Computed values

Stillinger-Weber (force field) gives wurtzite SeZn (P63mc) (+1% uniaxial strain along [0001]) a total energy per atom referenced to zero strain of 0.564 meV per atom and an applied uniaxial stress (σ > 0 for tension) of 0.804 GPa.
PBEsol+SOC gives HfO6PbSc2 (R-3) (at 3 GPa) a hole eff. mass (directional harmonic avg.) of 2.381 m_0.
PBE predicts that NiPd (P-6m2) (+1.5% biaxial strain in the (10-10) plane) has an average volume per atom of 14 Å3/atom.
r2SCAN+rVV10 gives Na2NbO6Ta (P4/mmm) (remark: doubtful) an electron effective mass of 0.43 m_0.
PBEsol predicts that C2SnZr (P-4m2) has an electron effective mass of 0.31 m_0.
PBEsol gives C2MoSi (P3m1) (+4.5% biaxial strain in the (11-20) plane, other dimensions held) a near-Fermi-level density of states (DOS, window half-width ≈ 0.4 eV) of 0.483 states/eV per atom, a total energy per atom referenced to zero strain of 69.68 meV per atom and a mean biaxial stress (tension positive) of 20.52 GPa.
revPBE predicts that alpha-Ti (P63/mmc) has a near-Fermi-level density of states (DOS, window half-width ≈ 0.2 eV) of 1.099 states/eV per atom and a mean carrier speed at the Fermi energy of 2.718 10⁵ m/s.
PBE gives a two-dimensional structure of Se2Sn (on the lattice of SnS2) a computed E_gap of 0.6 eV.
PET-MAD-S 1.6 (machine-learned potential) gives Al2C2Ti3Y3 (P4mm) (+4.5% biaxial strain in the (100) plane) an average volume per atom of 20 Å3/atom.
PBE gives AgB2LiSi2 (P-3m1) (at 6 GPa) a computed E_gap of 0.0 eV.
Measurements on MnTe (P63/mmc) find a volume of 25.70 Å³/atom (300 K, diffraction). PBEsol gives MnTe (R-3m) an average volume per atom of 23 Å3/atom.
r2SCAN predicts that WC-type NbN (P-6m2) (+0.75% biaxial strain in the (11-20) plane) has a near-Fermi-level density of states (DOS, window half-width ≈ 0.2 eV) of 0.072 states/eV per atom.